Calculated properties

r²SCAN run on Ag2 Mg10 Sr1 (space group Fmmm, No. 69) finished: unscreened plasma energy of free electrons = 5.17 eV, least unscreened plasma energy over polarisations = 4.93 eV, lowest plasmon = 10.02 eV, plasmonic quality −ε1/ε2 at 633 nm = 1.4, sunlight absorbed by an opaque piece = 19 %, daylight through a 10 nm film = 27 %
r²SCAN run on Al1 Ga4 (space group P4/mmm, No. 123) finished: unscreened plasma energy of free electrons = 8.79 eV, least unscreened plasma energy over polarisations = 8.29 eV, lowest plasmon = 13.78 eV, plasmonic quality −ε1/ε2 at 633 nm = 2.0, sunlight absorbed by an opaque piece = 15 %, daylight through a 10 nm film = 15 %
r²SCAN run on B4 Ca1 Hf1 Ru6 (space group Pmmm, No. 47) finished: unscreened plasma energy of free electrons = 4.05 eV, least unscreened plasma energy over polarisations = 2.92 eV, lowest plasmon = 10.40 eV, plasmonic quality −ε1/ε2 at 633 nm = 0.05, sunlight absorbed by an opaque piece = 40 %, daylight through a 10 nm film = 33 %
r²SCAN run on Al4 Ba2 Ir1 Pt1 (space group Amm2, No. 38) finished: unscreened plasma energy of free electrons = 3.54 eV, least unscreened plasma energy over polarisations = 2.24 eV, lowest plasmon = 11.85 eV, plasmonic quality −ε1/ε2 at 633 nm = 0.30, sunlight absorbed by an opaque piece = 45 %, daylight through a 10 nm film = 45 %
r²SCAN run on Al1 Au4 La1 Sc2 (space group R-3m, No. 166) finished: unscreened plasma energy of free electrons = 2.53 eV, least unscreened plasma energy over polarisations = 2.38 eV, lowest plasmon = 12.41 eV, plasmonic quality −ε1/ε2 at 633 nm = 0.73, sunlight absorbed by an opaque piece = 39 %, daylight through a 10 nm film = 38 %
r²SCAN run on epsilon-NbN (space group P63/mmc, No. 194) finished: unscreened plasma energy of free electrons = 5.50 eV, least unscreened plasma energy over polarisations = 5.32 eV, lowest plasmon = 16.03 eV, plasmonic quality −ε1/ε2 at 633 nm = 0.98, sunlight absorbed by an opaque piece = 24 %, daylight through a 10 nm film = 21 % [measured: NbN (Fm-3m): plasma energy 10.6 eV (film, ellipsometry)]
r²SCAN run on MnPd4PtAs (space group P4/mmm) finished: unscreened plasma energy of free electrons = 4.64 eV, least unscreened plasma energy over polarisations = 4.41 eV, plasmonic quality −ε1/ε2 at 633 nm = 0.21, sunlight absorbed by an opaque piece = 39 %, daylight through a 10 nm film = 20 %, width of hyperbolic range = 0.00 eV
r²SCAN run on NiIr2Zn (space group Cm) finished: unscreened plasma energy of free electrons = 4.45 eV, least unscreened plasma energy over polarisations = 3.28 eV, lowest plasmon = 15.29 eV, plasmonic quality −ε1/ε2 at 633 nm = 0.17, sunlight absorbed by an opaque piece = 33 %, daylight through a 10 nm film = 15 %